tetragonal KLiMgTe<sub>2</sub> [I-4m2] by G₀W₀@r2SCAN → theoretical direct–fundamental quasiparticle gap difference (G₀W₀, electron–hole interaction neglected) 0.17 eV
ReRu [P-6m2] by r²SCAN → shear modulus 207 GPa, Young's modulus E 524 GPa
monoclinic TiNbO<sub>4</sub> [C2/m] by r2SCAN+U → theoretical density 5.10 g/cm^3, E<sub>compound</sub> − E<sub>competing</sub> phases 29 meV per atom
MnV4O5 [Cmcm] by r2SCAN+U → magnetic moment per atom 0.0 Bohr magnetons per atom
triclinic PtSc<sub>2</sub>S<sub>4</sub> [P-1] by r2SCAN+rVV10 → cell volume per atom 20 Å³/atom
Au6AlSi [P-1] by r²SCAN → E<sub>f</sub> -0.1 eV per atom
PdInF5 [P21] by r²SCAN → cell volume per atom 14 Å³/atom
rhombohedral V<sub>3</sub>CS<sub>2</sub> [R-3m] by r²SCAN → cell volume per atom 13 Å³/atom
cubic TiMnRuAl [F-43m] by r²SCAN → shear modulus 62 GPa, Young's modulus E 161 GPa
orthorhombic Y<sub>2</sub>VTe<sub>5</sub> [Pbam] by r2SCAN+rVV10 → theoretical density 6.47 g/cm^3, E<sub>compound</sub> − E<sub>competing</sub> phases 128 meV per atom, cohesive energy 4.40 eV per atom, N(E<sub>F</sub>) 0.37 per eV per atom
tetragonal SnCF<sub>8</sub> [P-42m] by r2SCAN+rVV10 → cell volume per atom 12 Å³/atom
tetragonal NiPd<sub>2</sub>O<sub>3</sub> [P4<sub>2</sub>/mmc] by r2SCAN+U → largest atomic magnetic moment 1.53 μ_B, magnetization 0.00 T, spin polarization ratio at the Fermi energy (absolute value) 0.00 %, energy of the lowest non-ferromagnetic order relative to the ferromagnetic state -13.5 meV per magnetic atom
orthorhombic Ti<sub>2</sub>Mn<sub>2</sub>FeAl [Cmcm] by r²SCAN → largest atomic magnetic moment 2.85 μ_B, magnetization 0.66 T, spin polarization ratio at the Fermi energy (absolute value) 15 %
cubic Ti<sub>6</sub>MnGe [F4<sub>1</sub>32] by r²SCAN → magnetic moment per atom 0.0 Bohr magnetons per atom
orthorhombic SrTi<sub>2</sub>H<sub>6</sub> [Cmcm] by r²SCAN → E<sub>f</sub> -0.3 eV per atom
cubic Cu<sub>2</sub>As [Fm-3m] by r2SCAN+rVV10 → cell volume per atom 15 Å³/atom; vs experiment: Cu2As (P4/nmm): volume 14.21 Å³/atom (diffraction)